When Mg₃Y₃Au₂Cu (space group P31m) is calculated with DFT (PBEsol), the N(E) within ~0.4 eV of E_F is 0.777 states/eV per atom.
We ran DFT (r2SCAN) on the (010) surface of NbWAl6 (space group C2/m) (3.9 Å film) and found that its N(E) within ~0.2 eV of E_F is 0.754 states/eV per atom.
When a (001) slab of Rh₅NiIn₆ (space group P2/m) (6.8 Å slab) is calculated with hybrid DFT (HSE06), the computed band-gap energy is 0.00 eV.
When neutral In on the Ga site (InGa) in In₂GaAsSb₂ (space group P4̄m2) (24-atom supercell, referenced to the pure elements) is calculated with DFT (PBEsol), the energy of formation is 0.13 eV.
We ran r²SCAN+SOC on a neutral Nb vacancy (VNb) in HfNbMo₂N₄ (space group P3m1) (32-atom supercell, referenced to the pure elements) (remark: doubtful: it includes the strain energy of another functional's geometry) and found that its energy of formation is 1.55 eV.
We ran DFT (PBEsol) on Pb substituting for V in scheelite-type ScVO4 (space group I41/a) (25% Pb) and found that its total magnetic moment per cell is 0.993 Bohr magnetons and its max. atomic spin moment m_s is 0.102 Bohr magnetons.
When the (10-10) surface of KRhSe2 (space group P-3m1) (13.2 Å film) is calculated with LAK, the electron affinity (EA) is 3.07 eV.
We ran MACE-MPA-0 (machine-learned potential) on M'-LuTaO₄ (remark: doubtful: this method may have relaxed the cell to another structure than the given one) and found that its volume per atom is 12.6 A^3/atom. As measured, LuTaO4 (P2/c) has a volume of 11.92 Å³/atom (diffraction).
We ran DFT (r2SCAN) on Sr8TeSe5 (space group C2/m) and found that its mean nearest-neighbour (NN) distance of tellurium for a coordination number of 6 is 3.247 Å and its mean nearest-neighbour (NN) distance of selenium for a coordination number of 6 is 3.150 Å.
When neutral H at an interstitial site (Hᵢ) in Sc₈C₃N (space group R3̄m) (48-atom supercell) is calculated with r²SCAN+D3(BJ)-ATM, the N(E) within ~0.4 eV of E_F is 0.555 states/eV per atom.
When neutral Ca on the Pt site (CaPt) in CaNiPt₃O₈ (space group R3̄m) (26-atom supercell, referenced to the pure elements) is calculated with r²SCAN+rVV10 (remark: doubtful: it includes the strain energy of another functional's geometry), the energy of formation is -3.34 eV.
When Pt3Ni (space group P-6m2) is calculated with hybrid DFT (HSE06), the N(E) within ~0.4 eV of E_F is 0.511 states/eV per atom, the spin polarization near the Fermi level is -6.64 % and the max. atomic spin moment m_s is 1.360 Bohr magnetons.